{"formula": "In₇GaSe₄S₄", "sg": "P3m1", "xc": "LDA", "calculated electronic band gap [eV]": 0.50}
{"formula": "cubic perovskite TlMnF₃", "case": "uniaxial strain ε = +2% along [001]", "xc": "HSE06+BSE", "electron–hole binding energy of the lowest direct excitonic state [eV]": 0.902, "refractive index at 589 nm including excitonic effects": 1.783}
{"formula": "CS2", "sg": "Cmce", "case": "-2.4% biaxial strain in the (001) plane, other dimensions held", "xc": "r2SCAN+D3(BJ)", "median energy of optical excitations [eV]": 4.337, "strain energy per atom [meV/atom]": 1.778, "half-trace of the in-plane stress tensor (compression negative) [GPa]": -0.401}
{"formula": "Mg₆S₅Se", "sg": "C2/m", "xc": "HSE06", "calculated direct gap Eg,dir [eV]": 3.627, "Voigt–Reuss–Hill shear modulus [GPa]": 54.38, "VRH Young's modulus [GPa]": 132.4, "Hill-averaged Poisson ratio": 0.218, "speed of sound (longitudinal, polycrystalline) [km/s]": 7.117, "polycrystalline shear wave velocity [km/s]": 4.275}
{"formula": "C₈H₁₀N₂", "sg": "P2₁/c", "case": "external pressure of 2 GPa", "xc": "r2SCAN+D3(BJ)", "cell length a [Å]": 6.257, "b [Å]": 6.468, "unit cell dimension c [Å]": 8.408, "theoretical density [g/cm3]": 1.446, "avg. NN distance rNN [Å]": 1.103, "shortest C–X distance (X in the first shell) [Å]": 1.089}
{"formula": "C₅N₄", "sg": "R3c", "xc": "PET-OMat-S+D3(BJ) (machine-learned potential)", "V/N [Å³/atom]": 14.5}
{"formula": "CsCoS₂", "sg": "R3m", "xc": "r2SCAN+rVV10", "orientationally averaged effective hole mass (harmonic average) [m0]": 1.945}
{"formula": "Ta₂V₂Cr₇FeMo₄", "sg": "I4̄2m", "xc": "SevenNet-l3i5 (machine-learned potential)", "Voigt–Reuss–Hill shear modulus [GPa]": 50.78, "VRH Young's modulus [GPa]": 142.8, "c11 [GPa]": 302.7, "c12 [GPa]": 224.7, "c13 [GPa]": 227.7, "c33 [GPa]": 327.9}
{"formula": "Mn₅Fe", "sg": "Cm", "xc": "HSE06", "density of states within about 0.2 eV of the Fermi energy [states/eV per atom]": 0.501}
{"formula": "WRh₃", "sg": "P6₃/mmc", "xc": "PET-MAD-S 1.6 (machine-learned potential)", "Voigt–Reuss–Hill shear modulus [GPa]": 124.8, "VRH Young's modulus [GPa]": 320.2, "c11 [GPa]": 407.6, "c12 [GPa]": 144.0, "c13 [GPa]": 159.6, "c33 [GPa]": 476.5}
{"formula": "YRuIn₅", "sg": "P4/mmm", "xc": "PET-OMat-S (machine-learned potential)", "V/N [Å³/atom]": 23.5}
{"formula": "ZrTiSe₄", "sg": "C2", "xc": "r2SCAN+D3(BJ)", "mean Zr-site bond distance (CN = 6) [Å]": 2.667}
{"formula": "YLuTa₂N₄O₂", "sg": "Fmm2", "case": "using the LaLuTa₂N₄O₂ cell parameters", "xc": "mBEEF", "orientationally averaged effective hole mass (harmonic average) [m0]": 0.369, "median energy of optical excitations [eV]": 4.884}
{"formula": "YCuZnAl₂", "sg": "I4mm", "xc": "WC", "remark": "doubtful: it includes the strain energy of another functional's geometry", "E_f [eV per atom]": -0.46}
{"formula": "Zr₂CoAs₂", "sg": "P6₃/mmc", "xc": "SevenNet-l3i5 (machine-learned potential)", "E_f [eV per atom]": -0.95}
{"formula": "V₂Mn₃CoGe₂", "sg": "R3m", "xc": "LDA", "remark": "doubtful: it includes the strain energy of another functional's geometry", "E_f [eV per atom]": -0.34}
{"formula": "MnN", "sg": "I4/mmm", "case": "(001) in-plane biaxial strain of +1%", "xc": "HSE12", "net magnetic moment μ [μB per atom]": 0.00}
{"formula": "Be3N2", "sg": "P63/mmc", "xc": "rSCAN", "V/N [Å³/atom]": 6.7, "experiment": "Be3N2 (Ia-3): volume = 6.75 Å³/atom (diffraction)"}
{"formula": "RbKPb₂As₂", "sg": "P3m1", "xc": "PBEsol", "c13 [GPa]": 14.28, "c33 [GPa]": 29.93, "c44 [GPa]": 13.32, "Hill-averaged Poisson ratio": 0.258, "speed of sound (longitudinal, polycrystalline) [km/s]": 2.668, "polycrystalline shear wave velocity [km/s]": 1.523}
{"formula": "AlTaO₄", "sg": "Cmcm", "xc": "HSE06", "calculated electronic band gap [eV]": 5.42}
{"formula": "CuCNSe", "sg": "P6₃mc", "xc": "PBEsol", "electron effective mass [m0]": 0.47}
{"formula": "YZr2Co3", "sg": "P4/mmm", "xc": "PBEsol", "remark": "doubtful", "net magnetic moment μ [μB per atom]": 0.22}
{"formula": "Nb3Ni2", "sg": "P63/mmc", "case": "+2.25% shear strain between [11-20] and [0001]", "xc": "vdW-DF2", "density of states within about 0.2 eV of the Fermi energy [states/eV per atom]": 1.285}
{"formula": "InPbTe₂", "sg": "P4/mmm", "xc": "SevenNet-0 (machine-learned potential)", "remark": "without LO-TO splitting", "ω_max(Γ) [1/cm]": 75}
{"formula": "CuOF", "sg": "C2/m", "case": "using the AgOF cell parameters", "xc": "HISS", "net magnetic moment μ [μB per atom]": 0.33}
{"formula": "Be₂Si₂BiAs₃", "sg": "C2", "xc": "TPSS", "electron effective mass [m0]": 0.29}
{"formula": "CaC₂", "sg": "P1̄", "case": "starting from P1̄ structure 2", "xc": "HSE06@PBE", "calculated electronic band gap [eV]": 3.36}
{"formula": "InSCl", "sg": "R3m", "xc": "rev-vdW-DF2", "c33 [GPa]": 28.79, "c44 [GPa]": 4.75, "Hill-averaged Poisson ratio": 0.320}
{"formula": "RuCu3Al", "sg": "I4mm", "case": "on the lattice of CoCu3Al", "xc": "SCAN+rVV10", "density of states within about 0.2 eV of the Fermi energy [states/eV per atom]": 0.660}
{"formula": "PbGeAs₂", "sg": "I4̄2d", "xc": "r2SCAN+rVV10", "remark": "doubtful: it includes the strain energy of another functional's geometry", "E_f [eV per atom]": 0.06}
{"formula": "PbCO₃", "sg": "Pmmn", "xc": "r2SCANh", "calculated electronic band gap [eV]": 4.62, "experiment": "PbCO3 (Pnma): band gap = 4.4 eV"}
{"formula": "γ-TiAl", "sg": "P4/mmm", "case": "+3% shear strain between [110] and [001]", "xc": "PBEsol+DMFT", "calculated electronic band gap [eV]": 0.00, "experiment": "unstrained TiAl (phase not stated): band gap = 0 eV (metallic, no gap)"}